Al2GaInN4 (space group Cm), +1.2% uniaxial strain along [010]
functional: SevenNet-l3i5 (machine-learned potential)
strain-induced change in total energy: 1.255 meV per atom
tension-positive uniaxial stress: 2.749 GPa

beta-nickel monoaluminide, on the lattice of NiGa
functional: PBE+rVV10L
remark: doubtful: differences from other cells or methods may come from unequal k-meshes, smearings or other settings; without LO-TO splitting
top zone-centre optical mode: 282 cm-1

zinc-blende GaSb (space group F-43m)
functional: revTPSS
formation enthalpy: -0.10 eV per atom
expt.: formation enthalpy = -45.91 kJ/mol (298 K, tin solution calorimetry)

AlGa5N6 (space group Cm), -3.6% biaxial strain in the (001) plane
functional: GGA-PBEsol
calculated band-gap energy: 2.36 eV

BaO8SrW2 (space group I-4)
functional: LAK
average volume per atom: 16.1 Å³ per atom

Ta2Nb3CN4 (space group P3m1)
functional: GGA-PBE
average volume per atom: 11.0 Å³ per atom

hexagonal close-packed ruthenium, +2.25% biaxial strain in the (0001) plane, other dimensions held
functional: EAM (force field)
strain-induced change in total energy: 12.09 meV per atom
mean in-plane stress (negative in compression): 7.098 GPa

B2 AlRu (space group Pm-3m)
functional: SCAN
formation enthalpy: -0.82 eV per atom
expt.: formation enthalpy = -0.5649 eV/atom (calorimetry)